PBEsol gives oxygen replacing nitrogen (ON) in ordered Ta0.5Nb0.5N in P-6, No. 174 (substituted fraction x = 1/18) an a of 5.187 angstrom, a cell length c of 5.802 angstrom, a ⟨d_NN⟩ (dopant site, 5-fold coordination) of 2.165 angstrom and a relative change in volume per atom of 0.115 %.

PBEsol gives WTaGeSi3 in Amm2, No. 38 an a of 4.610 angstrom, a cell length b of 4.614 angstrom, a cell length c of 8.056 angstrom, a density of 10.11 g/cm³, a mean nearest-neighbour (NN) spacing of 2.656 angstrom and a minimum nearest-neighbour distance of 2.648 angstrom.

PBEsol gives silver replacing cadmium (AgCd) in wurtzite cadmium(II) oxide (25% Ag doping, -1% biaxial strain in the (0001) plane) an a of 3.601 angstrom, a cell length c of 5.663 angstrom, a ⟨d_NN⟩ (dopant site, 4-fold coordination) of 2.164 angstrom and a relative change in volume per atom of -2.042 %.

PBE predicts that molybdenum replacing rhodium (MoRh) in RhLiF6 in R-3, No. 148 (substituted fraction x = 1/4) has an a of 5.222 angstrom, a cell length c of 13.62 angstrom, a ⟨d_NN⟩ (dopant site, 6-fold coordination) of 1.851 angstrom and a relative change in volume per atom of 1.135 %.

PBEsol predicts that CuRb3O2 in P21/c, No. 14 has an a of 6.676 angstrom, a cell length b of 9.613 angstrom, a cell length c of 9.345 angstrom and a conventional unit cell angle β of 111.9 degrees. When CuRb3O2 (P21/c) is measured, a = 9.319, b = 9.658, c = 6.759 Å (X-ray diffraction, on the paper's own axes).

PBEsol gives In2Ca4N in I41/amd, No. 141 an a of 4.858 angstrom and a cell length c of 28.66 angstrom. In experiments on In2Ca4N (I41/amd), a = 4.911, c = 29.077 Å (powder diffraction).

PBEsol predicts that Al7Ni in P-1, No. 2 has an a of 2.822 angstrom, a cell length b of 4.768 angstrom and a cell length c of 9.066 angstrom.

PBEsol predicts that ordered Zr0.5Ti0.5O2 in I-4m2, No. 119 has an a of 3.887 angstrom, a cell length c of 10.15 angstrom, a density of 4.400 g/cm³, a mean nearest-neighbour (NN) spacing of 1.980 angstrom and a minimum nearest-neighbour distance of 1.966 angstrom. When Zr0.5Ti0.5O2 (orthorhombic, Pbcn) is measured, the density is 5.06 g/cm³.

PBE+D3(BJ) predicts that arsenic replacing sulfur (AsS) in ordered HfS0.5Se0.5Te in Cm, No. 8 (substituted fraction x = 1/6) has an a of 14.19 angstrom, a cell length b of 3.739 angstrom, a cell length c of 6.540 angstrom, a ⟨d_NN⟩ (dopant site, 3-fold coordination) of 2.630 angstrom and a relative change in volume per atom of -0.265 %.

PBEsol predicts that a thin (010)-oriented layer of ordered Hf0.5Zr0.5O2 (~10 Å thick, indexed on the ordered crystal's axes) has an a of 5.048 angstrom, a cell length b of 5.231 angstrom, a mean nearest-neighbour (NN) spacing of 2.052 angstrom and an out-of-plane distance between the outermost atoms of 9.259 angstrom.

PBEsol predicts that cobalt replacing nickel (CoNi) in NiPtFe2 in P4/mmm, No. 123 (with 12.5% cobalt) has an a of 3.642 angstrom, a cell length c of 3.663 angstrom, a ⟨d_NN⟩ (dopant site, 12-fold coordination) of 2.577 angstrom and a relative change in volume per atom of 0.042 %.

r2SCAN+rVV10 gives O substituting for C (site 2 of 2) in C in R-3m (1 in 64) an a of 2.455 angstrom, a cell length c of 20.42 angstrom, a ⟨d_NN⟩ (dopant site, 3-fold coordination) of 1.483 angstrom and a relative change in volume per atom of -0.537 %.